{"compound": "BiVO8Se2", "space_group": "P2_1/c, No. 14", "experimental value": "volume = 13.71 Å³/atom (293 K, diffraction)", "method": "revPBE", "remark": "it relaxed far from the starting structure", "volume per atom [Å³ per atom]": 19.9}
{"compound": "rutile-type chromium dioxide", "experimental value": "a = 4.41, c = 2.91 Å (tetragonal)", "method": "BLYP", "lattice constant a [Å]": 4.489, "unit-cell parameter c [Å]": 2.947}
{"compound": "cadmium telluride", "system": "on the r2SCAN+rVV10 structure", "experimental value": "band gap = 1.4 eV (p-type electrode)", "method": "LC-ωPBE", "theoretical VBM–CBM gap [eV]": 5.94}
{"compound": "γ-TiAl", "space_group": "P4/mmm", "method": "rVV10", "elastic modulus C33 [GPa]": 171, "elastic modulus C44 [GPa]": 116, "elastic modulus C66 [GPa]": 40.9}
{"compound": "Ag2MoO4", "space_group": "Fd-3m", "experimental value": "formation enthalpy = -840.6 kJ/mol (298.15 K)", "method": "B3LYP", "formation energy [eV atom⁻¹]": -1.36}
{"compound": "Mn5Si3O12", "space_group": "Ia-3d, No. 230", "method": "DFT-HSE06", "theoretical VBM–CBM gap [eV]": 2.83}
{"compound": "Ti5Ge3", "space_group": "P63/mcm", "method": "MS2", "μ_spin(Ti) [μ_B]": 0.00}
{"compound": "B1 lead(II) sulfide", "experimental value": "formation enthalpy = -100.4 kJ/mol (298 K)", "method": "HSE06+D3", "formation energy [eV atom⁻¹]": -0.60}